Crystal; Space group; System; Method; Remark; Volume [Å³/atom]; expt.
LuN2; Fm-3m, No. 225; -; PET-OMat-S (machine-learned potential); -; 13; -
Nb10Ta; C2/m, No. 12; -; GFN1-xTB (tight binding); -; 19; -
ordered MgZr0.5Ti0.5Pd2Bi2; I-4, No. 82; -; GGA-PBEsol; -; 22; -
CuRhTi4; Cmmm, No. 65; -; PET-MAD-S 1.6 (machine-learned potential); -; 15; -
PbInZn4Si2As8; Amm2, No. 38; +2% uniaxial strain along [010]; GGA-PBEsol; -; 23; -
CdPb4Te5; I4/mmm, No. 139; -; GFN1-xTB (tight binding); -; 30; -
InCaSbSe; R3m, No. 160; -; GGA-PBEsol; -; 35; -
Hf3ZrPd4Ge4; Pm; +0.5% biaxial strain in the (001) plane; PET-OMat-S (machine-learned potential); -; 17; -
C26H10F2N4S2; P-1, No. 2; at 1 GPa; r2SCAN+D3(BJ); -; 10; C26H10F2N4S2 (P-1) at ambient pressure: volume 11.63 Å³/atom (298 K, diffraction)
CH4N2Se; P4/nmm, No. 129; -; MACE-MPA-0+D3(BJ) (machine-learned potential); doubtful: it relaxed to a cell whose proportions differ from the given one's by over 8%; 12; -
NbCs2Cl4I2; I4/mmm, No. 139; -; LDA; -; 31; -
Pt3Ni3PdSi2; I-4m2; at 6 GPa; SevenNet-0 (machine-learned potential); -; 15; -
ordered Sn0.5Si0.5O2; F-43m, No. 216; -; SevenNet-l3i5 (machine-learned potential); -; 23; -
CrVCaB6; Imm2, No. 44; +1.6% biaxial strain in the (001) plane; PET-OMAD-S (machine-learned potential); -; 9; -
Pd; -; -; GGA-PBEsol; -; 15; volume 14.75 Å³/atom (diffraction)
SnPbO3; R-3, No. 148; -; WC; doubtful: it relaxed to a cell whose proportions differ from the given one's by over 8%; 16; SnPbO3 (Fd-3m): volume 15.39 Å³/atom (diffraction)